{"formula": "trigonal BeCl2", "sg": "P3121", "xc": "SevenNet-l3i5 (machine-learned potential)", "remark": "without LO-TO splitting", "highest phonon wavenumber at q = 0 (without LO–TO splitting) [1/cm]": 558}
{"formula": "Al4SbP3", "sg": "P-43m", "case": "on the lattice of Al4AsP3", "xc": "PET-MAD-S 1.6 (machine-learned potential)", "bulk modulus B [GPa]": 92}
{"formula": "Ag2CuSn", "sg": "P3m1", "case": "at 7.5 GPa", "xc": "DFT (r2SCAN)", "remark": "doubtful", "average band velocity magnitude at E_F [10⁵ m/s]": 9.722}
{"formula": "tetragonal Ti2CaBaO6", "sg": "P4/mmm", "case": "+4.5% biaxial strain parallel to (110)", "xc": "DFT (r2SCAN)", "electron band mass [m₀]": 0.65}
{"formula": "Ni2FeCo", "sg": "Pmm2", "xc": "MEAM (force field)", "lowest zone-centre optic mode frequency (negative when imaginary) [1/cm]": 146.0}
{"formula": "tetragonal CoBe12", "sg": "I4/mmm", "case": "-1% biaxial strain parallel to (001)", "xc": "WC", "atomic volume [Å³/atom]": 8}
{"formula": "monoclinic Ti3ZrO8", "sg": "C2/m", "case": "-2% biaxial strain parallel to (001)", "xc": "rigid-ion Morse (force field)", "atomic volume [Å³/atom]": 11}
{"formula": "rhombohedral Cr3Li2TeO8", "sg": "R-3m", "xc": "DFT-PBE", "theoretical band gap [eV]": 0.3}
{"formula": "antifluorite K2O", "sg": "Fm-3m", "case": "uniaxial strain ∥ [111]: +1.6%", "xc": "DFT-PBEsol", "atomic volume [Å³/atom]": 21, "experiment": "unstrained K2O (Fm-3m): volume = 22.22 Å³/atom (diffraction)"}
{"formula": "MoWO5", "sg": "Amm2", "xc": "r²SCAN+rVV10", "density of states N(E) averaged over approximately E_F ± 0.2 eV [states/eV per atom]": 0.283}
{"formula": "TaW2", "sg": "Fmmm", "case": "+2.4% uniaxial strain along [001]", "xc": "SCAN", "density of states N(E) averaged over approximately E_F ± 0.2 eV [states/eV per atom]": 0.424, "average band velocity magnitude at E_F [10⁵ m/s]": 8.316}
{"formula": "B4 MgO", "case": "under 4.5 GPa pressure", "xc": "SCAN", "electron band mass [m₀]": 0.38}
{"formula": "Sc2GaAl3N6", "sg": "P3m1", "xc": "DFT (LDA)", "θ_D^el [K]": 924.8}
{"formula": "trigonal Al6Zr3Hf3C10", "sg": "P-3m1", "xc": "DFT-PBEsol", "heat of formation [eV/atom]": -0.6}
{"formula": "trigonal Te", "case": "+1.6% strain along the [1-100] axis, no transverse cell relaxation", "xc": "SevenNet-l3i5 (machine-learned potential)", "remark": "without LO-TO splitting", "highest phonon wavenumber at q = 0 (without LO–TO splitting) [1/cm]": 101, "experiment": "unstrained Te (crystalline tellurium, P3121): highest zone-centre phonon = 142 cm⁻¹ (Raman scattering)"}
{"formula": "Mg2Cd3O5", "sg": "I-4m2", "xc": "vdW-DF-cx", "atomic volume [Å³/atom]": 15}